DFT results

cubic TiS2 (Fd-3m), Ir substituting for Ti, 1 in 16; HSE; calculated widest gap near the Fermi level 0.608 eV; calculated gap between filled and empty levels 0.000 eV; vs measured: undoped TiS2 (CdI2 type, P-3m1): band gap 0.3 eV (single crystal)
t-zirconium oxide, silver-on-zirconium substitution, 1 in 8; r²SCAN; calculated widest gap near the Fermi level 3.211 eV; calculated gap between filled and empty levels 0.407 eV; vs measured: undoped ZrO2 (tetragonal, P42/nmc): band gap 5.8 eV
zinc-blende GaSb (F-43m); DD-r2SCANH; calculated widest gap near the Fermi level 0.697 eV; calculated gap between filled and empty levels 0.697 eV; vs measured: band gap 0.7 eV (cubic, 300 K)
tetragonal zircon bismuth orthovanadate (#141), magnesium-on-bismuth substitution, 1 in 6; optB88-vdW; calculated widest gap near the Fermi level 2.387 eV; calculated gap between filled and empty levels 0.000 eV
lithia (#225), hafnium-on-lithium substitution, 1 in 32; r²SCAN; calculated widest gap near the Fermi level 3.993 eV; calculated gap between filled and empty levels 0.000 eV; vs measured: undoped Li2O (Fm-3m): band gap 8.0 eV
RbScGeBr$_6$ (#149), indium-on-scandium substitution, 1 in 6; HSE; calculated widest gap near the Fermi level 3.340 eV; calculated gap between filled and empty levels 3.340 eV
Ag$_2$HgGeTe$_4$ (#82), neutral vacancy on the silver sublattice (site 2 of 2), 32-atom cell; HSE; calculated widest gap near the Fermi level 0.730 eV; calculated gap between filled and empty levels 0.000 eV
BSi$_2$P (#122), tin-on-phosphorus substitution, 1 in 16; HSE; calculated widest gap near the Fermi level 0.694 eV; calculated gap between filled and empty levels 0.000 eV
strontium titanium oxide (Sr$_3$TiO$_5$) (#140), vanadium-on-titanium substitution, 1 in 4; HSE; calculated widest gap near the Fermi level 2.685 eV; calculated gap between filled and empty levels 2.685 eV; net spin moment of the cell 1 μB; largest spin moment on one atom 0.766 μB
Sn4SSe7, Sb substituting for Se (site 7 of 7) in a sheet, 1 in 21; r²SCAN; calculated widest gap near the Fermi level 0.452 eV; calculated gap between filled and empty levels 0.000 eV
AgInP2Se6 (P-31c), Mg substituting for Ag, 1 in 4; HSE06+D3(BJ) (remark: doubtful); calculated widest gap near the Fermi level 0.965 eV
InGa$_5$P$_4$As$_2$ (#8), neutral arsenic on the phosphorus site (site 3 of 4), 36-atom cell; r2SCANh; calculated widest gap near the Fermi level 1.791 eV; calculated gap between filled and empty levels 1.791 eV